Calculated properties

1. Ti$_{3}$CN$_{2}$ in C2/m, (100) slab, 4.5 Å thin film: DFT (LDA) (remark: doubtful: it includes the strain energy of another functional's geometry) surface energy 3.97 J/m²
2. Ga$_{5}$As$_{2}$Sb$_{3}$ in R3m, (11$\bar{2}$0) slab, 4.3 Å thin film: DFT-PBEsol (remark: doubtful: it includes the strain energy of another functional's geometry) surface energy 0.48 J/m²
3. TiSiC2 in P3m1, (11-20) surface, 8.0 Å film: WC electron affinity 3.50 eV
4. LaBa2TaO6 in C2/m, (010) surface, 6.1 Å film: MACE-MPA-0 (machine-learned potential) surface energy 0.97 J/m²
5. AgIn$_{2}$, film with its surfaces parallel to the (101) planes, thickness ≈ 9 Å, Au substituted for the outermost In: revPBE+SOC (remark: doubtful) density of states within about 0.2 eV of the Fermi level 0.408 states/eV per atom
6. MgZnO2 in Cm, neutral O vacancy (next to 3 Mg and 1 Zn), under -2% of biaxial strain in the (10-10) plane, 32-atom cell, from the pure elements: DFT-PBE defect formation energy 5.21 eV
7. Si3C2Ge in I-4m2, (100) surface, 9.8 Å film: DFT-PBEsol surface energy 1.18 J/m²
8. TiMoN in I$\bar{4}$m2, C-for-N substitution (next to 2 Mo and 4 Ti), +0.8% equibiaxial strain parallel to (001), C doping level 25%: DFT-PBE lattice constant a 4.280 Å, lattice constant c 8.135 Å, mean distance from the doped site to its 6 nearest neighbours 2.108 Å, change in volume per atom 2.300 %
9. rhombohedral Al4C3 in R-3m: DFT-PBE theoretical widest gap near the Fermi level 1.409 eV, theoretical gap between filled and empty levels 1.409 eV [measured: band gap = 2.3 eV (single crystal, optical absorption)]
10. α-germanium monosulfide: rev-vdW-DF2 mean electron mass 0.27 electron masses
11. FeCo in Cmmm, (010) surface, 12.1 Å film: EAM (force field) surface energy 1.77 J/m²
12. MgScGaO$_{4}$ in R3m, In-for-Mg substitution, substitution level 1/4: DFT-r2SCAN substitution energy 4.61 eV
13. InGaPAs in Pmc2$_{1}$: r2SCAN+D3(BJ) (remark: doubtful: it includes the strain energy of another functional's geometry) energy of formation -0.40 eV per atom
14. GaAlO$_{3}$ in Cm, N-for-O substitution (next to 3 Ga), 5.56% N substitution: DFT-PBEsol net spin moment of the cell 1 μB, largest spin moment on one atom 0.548 μB
15. ZrRuNiSi$_{2}$ in I$\bar{4}$m2: DFT-PBE elastic constant C33 320.7 GPa, elastic constant C44 90.43 GPa
16. Ti4CN in I-4m2, (100) surface, 8.3 Å film: PET-OMAD-S (machine-learned potential) surface energy 1.94 J/m²
17. orthorhombic germanium selenide, nanosheet, 4 monolayers: HSE06@PBE theoretical band gap 1.40 eV [measured: GeSe (Pnma): band gap = 1.26 eV (nanostructure, 4 layers, diffuse reflectance)]
18. Al$_{3}$NPAs in Imm2, (010) slab, 7.4 Å thin film: DFT-r2SCAN theoretical smallest direct gap 1.107 eV
19. Zn$_{2}$STe in P3m1: r2SCAN+D4 theoretical band gap 0.68 eV [measured: ZnS0.5Te0.5 (alloy): band gap = 2.36 eV]
20. HfTi3O8 in C222, V substituting for Ti (site 2 of 2), 1 in 9: LDA+U net spin moment of the cell 1.001 μB, largest spin moment on one atom 0.963 μB
21. NaFeO2 in P41212, Mn substituting for Fe, 1 in 8: DFT-PBEsol net spin moment of the cell 1 μB, largest spin moment on one atom 3.452 μB
22. ScHf$_{2}$C$_{3}$ in P$\bar{3}$m1, neutral missing Hf atom, 24-atom supercell, elemental reference states: DFT-PBEsol defect formation energy 10.08 eV
23. TiS$_{2}$ (titanium disulfide), nanosheet: DFT-PBE electron affinity 6.02 eV
24. TaNbW$_{2}$O$_{8}$ in Cmm2: WC (remark: doubtful: it includes the strain energy of another functional's geometry) energy of formation -2.30 eV per atom